First-principles data

Task: estimate the DFT (PBEsol) result for a (11-20) slab of Ru4Co3 in R-3m (5.2 Å film).
Answer: mean distance to the closest neighbouring atom 2.436 angstrom, slab thickness between the outermost nuclei 3.696 angstrom and shortest nearest-neighbor distance 2.414 angstrom

Q: What does WC give for the (111) surface of Nb3Sn in Pm-3m (9.6 Å film) (remark: doubtful: the k-mesh, or the interpolation on it, may be too coarse)?
A: The DOS near E_F (about ±0.2 eV) is 1.076 states/eV per atom.

Task: estimate the RPBE result for a (001) slab of Al4SiO8 in C2/m (22.1 Å film).
Answer: valence band maximum below the vacuum level 6.4 eV

Task: estimate the DFT (PBEsol) result for a nanosheet of Hf2ZrSnSe4Te3S (remark: doubtful).
Answer: work function φ 5.2 eV

Task: estimate the PET-OMat-S+D3(BJ) (machine-learned potential) result for silicon incorporated on the gallium sublattice (Si(Ga)) (next to 1 In and 3 Se) in In2Ga2SSe3 in P3m1 (under +1% of biaxial strain in the (0001) plane (on the ordered crystal's own axes), 1 in 8).
Answer: energy of substitution 1.2 eV

Task: estimate the WC result for a (111) slab of L12 Cu3Au (6.4 Å film) (remark: doubtful: the k-mesh, or the interpolation on it, may be too coarse).
Answer: DOS near E_F (about ±0.2 eV) 0.511 states/eV per atom

Q: What does DFT (PBEsol) give for hexagonal yttrium disilicide?
A: The unit cell dimension a is 4.075 angstrom and the cell length c is 3.885 angstrom.
Measurements on it find a = 3.85, c = 4.14 Å (diffraction).

Task: estimate the HSE06 hybrid DFT result for Ti2MoWC2N2 in Pm.
Answer: calculated VBM–CBM gap 0.0 eV